ordered Sn0.25Ge0.75O2 [P2/m] was studied in revTPSS, where its theoretical band gap equals 1.01 eV.
A (11-20) slab of AsB2Sb [R3m] (3.5 Å film) was studied in HSE06, where its theoretical band gap equals 1.83 eV.
Within HSE06, ordered In0.5Ga0.5As [P3m1] is found to have a theoretical band gap of 0.47 eV. Measurements on In0.5Ga0.5As (alloy) find a band gap of 0.8 eV (polycrystal, 100 K, direct, n = 5e16 to 2.5e18 cm-3, photoconductivity).
Within HSE03, Ag4TiS4 [I-42m] is found to have a theoretical band gap of 2.05 eV.
A (001) slab of α-Fe (8.4 Å film) was studied in PBEsol, where its theoretical band gap equals 0.00 eV. Measurements on bulk Fe (Im-3m) find a band gap of 0 eV (a metal, no gap).
A (010) slab of orthorhombic BaCl2 [Pnma] (7.0 Å film) was studied in HSE06@PBE, where its theoretical band gap equals 6.42 eV.
AlF5K2 [P4/mmm] was studied in GW (G0W0 from PBE), where its theoretical band gap equals 10.59 eV.
N2ScY [P4/mmm] was studied in HSE06, where its theoretical band gap equals 1.02 eV.
A 2D sheet of BiI6Sb was studied in PBE, where its theoretical band gap equals 2.31 eV.
A (100) slab of tetragonal ClOY (5.9 Å film) was studied in PBE0@PBE, where its theoretical band gap equals 5.66 eV.
A 2D sheet of 1T-SSeSn (1 layer) was studied in HSE06, where its theoretical band gap equals 1.64 eV. In experiments on SSeSn (alloy, P-3m1), the band gap is 1.59 eV (nanostructure, diffuse reflectance).
A (001) slab of rocksalt ClRb [Fm-3m] (10.0 Å film) was studied in MS2, where its theoretical band gap equals 5.33 eV. Measurements on bulk ClRb (rocksalt, Fm-3m) find a band gap of 8.2 eV (80 K, direct, Γ15(3/2)-Γ1 interband threshold, optical absorption).
In5N2P3 [R3m] was studied in PBEsol, where its theoretical band gap equals 0.00 eV.
Al2PAs [P3m1] was studied in rVV10, where its theoretical band gap equals 1.69 eV.
Within PBEsol, a (100) slab of NbO5Ta [Pmn2_1] (5.8 Å film) is found to have a theoretical band gap of 2.26 eV.
Cd2TiSnO6 [R3] was studied in HSE06, where its theoretical band gap equals 3.75 eV.
Within LDA, CN2Ti3 [I4/mmm] is found to have a theoretical band gap of 0.00 eV.
Within HSE06@PBE, a (001) slab of FNZr [P2_1/c] (5.3 Å film) is found to have a theoretical band gap of 2.32 eV.
A (001) slab of Co [Fm-3m] (8.7 Å film) was studied in r2SCAN, where its theoretical band gap equals 0.00 eV. In the lab, bulk Co (A1, Fm-3m) shows a band gap of 0 eV (metallic, no gap).
Within PBE, Sc2O3 [C2/m] is found to have a theoretical band gap of 3.81 eV. When Sc2O3 (Ia-3) is measured, the band gap is 5.7 eV.
Within HSE06@PBE, a (10-10) slab of OZn (5.6 Å film) is found to have a theoretical band gap of 3.00 eV. Experiment gives bulk OZn (P63mc) a band gap of 3.44 eV (0 K, direct).
A (010) slab of ordered Sn0.25Si0.75 [Fmm2] (14.4 Å film, hydrogen-capped) was studied in PBEsol, where its theoretical band gap equals 0.41 eV.
InP was studied in HSE03, where its theoretical band gap equals 1.04 eV. In experiments on InP (F-43m), the band gap is 1.42 eV (zincblende, 0 K).
Within PBEsol, GeSi3Sn2 [I-4m2] is found to have a theoretical band gap of 0.19 eV.
Within HSE06@PBE, a (001) slab of CsI3 [Pnma] (5.2 Å film) is found to have a theoretical band gap of 2.99 eV. Measurements on bulk CsI3 (Pnma) find a band gap of 1.79 eV (single crystal).
Within LAK, rucklidgeite (Bi2PbTe4) [R-3m] is found to have a theoretical band gap of 0.97 eV. When it is measured, the band gap is 0.23 eV (an indirect gap, at 17 K, by angle-resolved photoemission, on a single crystal).
Within PBEsol, a (10-10) slab of ε-NTa [P-62m] (7.5 Å film) is found to have a theoretical band gap of 0.00 eV. In experiments on bulk NTa (ε, hexagonal, P-62m), the band gap is 0 eV (a metal, no gap).
Within SCAN, Cl5KSn2 [I4/mcm] is found to have a theoretical band gap of 3.21 eV.
Within PBE, a (11-20) slab of CaO2TeTi [P3m1] (7.3 Å film) is found to have a theoretical band gap of 0.84 eV.
Hg4Se3S [P-43m] was studied in PBEsol0, where its theoretical band gap equals 0.83 eV.
A sheet of GaSe [C2/m] (1 layer) was studied in r2SCAN+D3(BJ), where its theoretical band gap equals 2.06 eV. Measurements on GaSe (trilayer, P-6m2) find a band gap of 2.3 eV (few layers, film, 3 layers, scanning tunnelling spectroscopy).
Within PBE, a (10-10) slab of hexagonal close-packed Os (11.9 Å film) is found to have a theoretical band gap of 0.00 eV. As measured, bulk Os (P63/mmc) has a band gap of 0 eV (a metal, no gap).